DFT results

Compound, Symmetry, Case, Theory, Remark, Result, measured
MoWS2Se2, "P3m1, #156", "(0001) biaxial strain, ε = +0.75%", PBE+D3(BJ), -, length of lattice vector a 3.236 Å; c-axis lattice parameter 12.39 Å; density 7.412 g/cc; mean nearest-neighbour (NN) spacing 2.453 Å; d_min(Se–first shell) 2.526 Å; maximum distance from Se to its first-shell neighbors 2.533 Å, -
Zn3CdS4, "P3m1, #156", -, PET-MAD-S 1.6 (machine-learned potential), without LO-TO splitting, highest optical phonon frequency at Γ 340 cm-1, -
ReSnS3Se, "P3m1, #156", -, RPBE, -, density of states within about 0.2 eV of the Fermi energy 0.399 states/eV per atom; spin polarization near E_F 63.85 %; maximum spin magnetic moment on a single atom 0.795 Bohr magnetons, -
InScO3, "C2/m, #12", in the unit cell of ScGaO3, RPBE, -, calculated direct band gap 2.615 eV, -
Si, "Ia-3, #206", -, MACE-MPA-0 (machine-learned potential), -, S-wave velocity of the polycrystalline material 4.441 km/s; Debye temperature derived from elastic moduli 552.8 K, "Debye temperature 517 K (polycrystal, calorimetric, low-temperature heat capacity); Si (diamond, Fd-3m): transverse speed of sound 5.845 km/s (298 K)"
ScGa3O6, "R3, #146", -, GFN1-xTB (tight binding), -, lowest zone-centre optic mode frequency (negative when imaginary) 111.1 cm-1, -
Al3PAsSb, "P3m1, #156", [0001]–[11-20] shear strain: +1.5%, GW (G₀W₀@PBE), -, calculated direct band gap 1.306 eV, -
MoZrN2, "P-3m1, #164", under uniaxial strain of -1% in the [1-100] direction, DFT (PBE), -, calculated band gap E_g 0.00 eV, -
SnGeO4, Pmn21, -, DFT (PBEsol), -, length of lattice vector a 3.066 Å; unit-cell parameter b 9.231 Å; c-axis lattice parameter 4.575 Å; density 6.548 g/cc; mean nearest-neighbour (NN) spacing 1.941 Å; d_min(Ge–first shell) 1.885 Å, -
FeCo6Pt, P4/mmm, -1.5% biaxial strain in the (110) plane, EAM (force field), -, strain energy 4.085 meV atom⁻¹; mean in-plane normal stress in the tension-positive convention -3.797 GPa, -
GeSc2SeTe3, "Imm2, #44", -, DFT (LDA), -, maximum distance from Ge to its first-shell neighbors 3.079 Å, -
V4CN3, "Cmmm, #65", in the unit cell of Nb4CN3, DFT (PBEsol), -, density of states within about 0.2 eV of the Fermi energy 0.965 states/eV per atom; maximum spin magnetic moment on a single atom 0.000 Bohr magnetons, -
Sn2SSe, -, sheet, AM05, -, hole effective mass (harmonic mean over directions) 0.339 mₑ, -
SnSiO4, "Cmmm, #65", "(001) biaxial strain, ε = -1%", DFT (PBEsol), -, length of lattice vector a 6.213 Å; unit-cell parameter b 6.373 Å; c-axis lattice parameter 2.977 Å; density 5.940 g/cc; mean nearest-neighbour (NN) spacing 1.831 Å; d_min(Si–first shell) 1.743 Å, -
PbCs2F6, "Fm-3m, #225", at a pressure of 1 GPa, DFT (PBE), doubtful, hole effective mass (harmonic mean over directions) 6.559 mₑ, -
AgNi, "R-3m, #166", -, DFT (PBEsol), doubtful: it includes the strain energy of another functional's geometry, enthalpy of formation 0.30 eV/atom, -